Simulation summary

Within HSE12s, Bi substituting for As in MgGeAs2 (space group I-42d) (1 in 16) is found to have a calculated widest gap near the Fermi level of 1.374 eV and a calculated gap between filled and empty levels of 1.374 eV. cubic BaH₆IrNa (space group F4̄3m) was studied in SCAN0, where its calculated widest gap near the Fermi level equals 5.505 eV and its calculated gap between filled and empty levels equals 5.505 eV. Within r²SCAN+D3(BJ)-ATM, a selenium substitutional on fluorine (Se_{F}) (2-fold site) in a sheet of F₂OPt (1 out of 16) is found to have a calculated widest gap near the Fermi level of 0.516 eV and a calculated gap between filled and empty levels of 0.516 eV. monoclinic AuLaOS (space group P2₁) was studied in HLE17 (remark: doubtful: the cell may not be fully relaxed), where its calculated widest gap near the Fermi level equals 1.604 eV and its calculated gap between filled and empty levels equals 1.604 eV. A silicon substitutional on arsenic (Si_{As}) (next to 1 Al and 3 In) in monoclinic AlAs₂In₂Sb (space group Cm) (1 out of 12) was studied in DFT-HSE06, where its calculated widest gap near the Fermi level equals 0.611 eV and its calculated gap between filled and empty levels equals 0.000 eV. As measured, undoped NiMoO4 (P2/c) has a band gap of 1.7 eV (polycrystal, 295 K, optical reflectance edge). Within DFT-HSE06, a gold substitutional on nickel (Au_{Ni}) in wolframite-type nickel molybdate (1 out of 4) (remark: not the ground state; doubtful) is found to have a calculated widest gap near the Fermi level of 0.789 eV. Within DFT-HSE06, Cd substituting for Al (site 1 of 4) in Al2BP3 (space group Cm) (1 in 24) is found to have a calculated widest gap near the Fermi level of 1.320 eV and a calculated gap between filled and empty levels of 0.000 eV. An arsenic substitutional on germanium (As_{Ge}) (next to 3 Si and 1 Sn) in monoclinic Ge₆Si₅Sn (space group P2) (1 out of 12) was studied in TASK, where its calculated widest gap near the Fermi level equals 0.700 eV and its calculated gap between filled and empty levels equals 0.000 eV. A germanium substitutional on boron (Ge_{B}) in orthorhombic BGaNP (space group Pmc2₁) (1 out of 8) was studied in DFT-HSE06, where its calculated widest gap near the Fermi level equals 0.920 eV and its calculated gap between filled and empty levels equals 0.000 eV. rhombohedral Ga₃In₅P₈ (space group R3m) was studied in r²SCAN+D4, where its calculated widest gap near the Fermi level equals 1.069 eV and its calculated gap between filled and empty levels equals 1.069 eV. Within LC-ωPBE, a chromium substitutional on rhenium (Cr_{Re}) (next to 3 Re, 1 S, 3 Se and 2 Te) in triclinic Re₂SSe₂Te (space group P1̄) (1 out of 12) (remark: doubtful: the k-mesh, or the interpolation on it, may be too coarse) is found to have a calculated widest gap near the Fermi level of 4.122 eV and a calculated gap between filled and empty levels of 4.122 eV. An antimony substitutional on sulfur (Sb_{S}) in tetragonal MgS₂Zn (space group P4̄m2) (1 out of 16) was studied in DFT-HSE06 (remark: doubtful), where its calculated widest gap near the Fermi level equals 1.242 eV. Within r²SCAN+rVV10, a neutral phosphorus antisite on the gallium site (P_{Ga}) (site 1 of 3) in orthorhombic Al₂Ga₃P₄Sb (space group Imm2) (simulation box of 50 atoms) is found to have a calculated widest gap near the Fermi level of 0.279 eV and a calculated gap between filled and empty levels of 0.279 eV. trigonal AsO₆SbSr (space group P312) was studied in mTASK, where its calculated widest gap near the Fermi level equals 5.305 eV and its calculated gap between filled and empty levels equals 5.305 eV. A barium substitutional on strontium (Ba_{Sr}) in trigonal Na₂O₂Sr (space group P3̄m1) (1 out of 6) was studied in DFT-HSE06, where its calculated widest gap near the Fermi level equals 4.220 eV and its calculated gap between filled and empty levels equals 4.220 eV. As measured, Cs4PbBr6 (R-3c) has an optical gap of 3.6 eV (powder, 295 K, diffuse reflectance). zero-dimensional perovskite tetracesium lead hexabromide was studied in r²SCANh, where its calculated widest gap near the Fermi level equals 4.853 eV and its calculated gap between filled and empty levels equals 4.853 eV.